{"compound": "AlGaInO6Sc", "space_group": "Cm", "system": "+1.5% biaxial strain in the (001) plane", "method": "mBJ", "calculated smallest valence-to-conduction band gap at the same k-point [eV]": 4.596}
{"compound": "CoRu", "space_group": "R-3m", "method": "DFT-PBEsol", "electronic density of states near the Fermi level (within about 0.2 eV) [states/eV per atom]": 1.329, "average v_F [10⁵ m/s]": 3.526, "degree of spin polarisation around E_F [%]": -16.58, "largest atomic spin magnetic moment [μB]": 1.446, "direction-averaged ω_p [eV]": 7.310, "Drude plasma frequency for light polarized in the basal plane [eV]": 7.709}
{"compound": "Al6N5Sb", "space_group": "Cm", "method": "PBEsol+D3", "electronic density of states near the Fermi level (within about 0.4 eV) [states/eV per atom]": 0.117}
{"compound": "Cd2Mg5O7", "space_group": "C2/m", "system": "-2% biaxial strain in the (001) plane", "method": "DFT-PBEsol", "maximum first-shell bond length around magnesium [Å]": 2.246, "out-of-plane strain normal to (001) [%]": 1.539}
{"compound": "CoCu2Ti", "space_group": "P4mm", "system": "at 6 GPa", "method": "DFT-PBEsol", "lattice parameter a [Å]": 3.005, "lattice parameter c [Å]": 5.193, "theoretical density [g/cm3]": 8.280, "average nearest-neighbor distance [Å]": 2.426, "min. Cu–1NN distance [Å]": 2.428, "maximum first-shell bond length around copper [Å]": 3.005}
{"compound": "zinc-blende GaN", "system": "at 3 GPa", "method": "MS2", "mean atomic volume [Å³/atom]": 11.7, "experiment": "GaN (P63mc) at ambient pressure: volume = 11.52 Å³/atom (diffraction)"}
{"compound": "Al2O6TiY", "space_group": "Imm2", "method": "DFT-PBE", "remark": "without LO-TO splitting", "highest optical phonon frequency at Γ [cm-1]": 727}
{"compound": "InS", "system": "2D form, on the lattice of InSe", "method": "PBE+SOC", "E_vac − E_VBM [eV]": 6.15}
{"compound": "CuI2O2Sr2", "system": "2D form, +0.5% biaxial strain in its plane", "method": "DFT-PBE", "strain-induced change in total energy [meV/atom]": 0.424}
{"compound": "ellisite (AsS3Tl3)", "method": "DFT-PBEsol", "heat of formation [eV atom⁻¹]": -0.29}
{"compound": "In7Sb", "space_group": "P-6m2", "method": "DFT-PBEsol", "heat of formation [eV atom⁻¹]": 0.02}
{"compound": "VSnS4", "space_group": "P-3m1", "system": "-2% uniaxial strain along [1-100]", "method": "DFT (LDA)", "magnetization M [μB/atom]": 0.16}
{"compound": "ordered Ga0.5Al0.5Sb", "space_group": "R3m", "method": "HSE06@PBE", "calculated smallest valence-to-conduction band gap at the same k-point [eV]": 0.618}
{"compound": "ordered W0.75Mo0.25S2", "space_group": "P-6m2", "system": "-2.25% biaxial strain in the (0001) plane", "method": "MS2", "calculated smallest valence-to-conduction band gap at the same k-point [eV]": 1.750, "experiment": "W0.75Mo0.25S2 (alloy, P63/mmc): band gap = 2.27 eV (1 layer, 300 K, scanning tunnelling spectroscopy)"}
{"compound": "Ba3O9Ru2Zr", "space_group": "P4/mmm", "method": "MACE-MPA-0 (machine-learned potential)", "mean atomic volume [Å³/atom]": 14.1, "experiment": "Ba3O9Ru2Zr (P63/mmc): volume = 13.76 Å³/atom (diffraction)"}
{"compound": "LaO3Sc", "space_group": "P3m1", "method": "SevenNet-0+D3(BJ) (machine-learned potential)", "remark": "doubtful: the cell is unstable against strain in DFT", "C11 [GPa]": 153.8, "C12 [GPa]": 171.7, "C13 [GPa]": 71.96, "C33 [GPa]": 125.4, "C44 [GPa]": 51.55}